DFT results

We ran HSE06@PBE on KNaTe(001) (Pnma) (9.2 Å thin film) and found that its electron affinity is 1.46 eV.
We ran LAK on Ti2GeO6 (C2) (remark: doubtful: it includes the strain energy of another functional's geometry) and found that its energy of mixing from TiO2 and GeO2 in the P3221 structure is -3.390 meV/atom.
When a Se substitutional on Te (Se(Te)) in LiSbTe2 (P-42_1m) (1 out of 16) is calculated with PBEsol, the lattice constant a is 7.281 Å, the lattice constant c is 4.333 Å, the mean distance from the doped site to its 5 nearest neighbours is 2.782 Å and the change in volume per atom is -1.257 %.
We ran r²SCAN+rVV10 on a neutral interstitial O atom (O(i)) in TaNbCo6 (P-6m2) (24-atom supercell, referenced to the pure elements) and found that its formation energy is -1.14 eV.
We ran CHGNet 0.3.0 (machine-learned potential) on tantalum pentoxide(010) (Cmmm) (19.5 Å thin film) and found that its surface energy is 0.49 J/m2.
We ran PBE on SnGeO4 (P2_1/c) and found that its formation energy is -1.53 eV/atom.
We ran PBE on NiZnInSb (P3m1) and found that its formation energy is -0.13 eV/atom.
When CsAgF3(100) (I4/mcm) (9.5 Å thin film) is calculated with WC (remark: doubtful: it includes the strain energy of another functional's geometry), the surface energy is 0.35 J/m2.
When a neutral vacant Pt site (Va(Pt)) in yttrium platinum antimonide (F-43m) (supercell of 24 atoms) is calculated with PBE, the calculated widest gap near the Fermi level is 0.224 eV and the calculated gap between filled and empty levels is 0.224 eV. Measurements on undoped YPtSb (F-43m) find a band gap of 0.16 eV (high-temperature resistivity).
We ran PW91 on CuAu-type MgIn(110) (6.9 Å thin film) (remark: doubtful: it includes the strain energy of another functional's geometry) and found that its surface energy is 0.56 J/m2.
When NbW2Mo3C6 (P3m1) is calculated with LDA, the density of states within about 0.4 eV of the Fermi level is 0.291 states/eV per atom.
When cubic magnesium germanide(111) (3.7 Å thin film) is calculated with MACE-MPA-0 (machine-learned potential), the surface energy is 0.67 J/m2.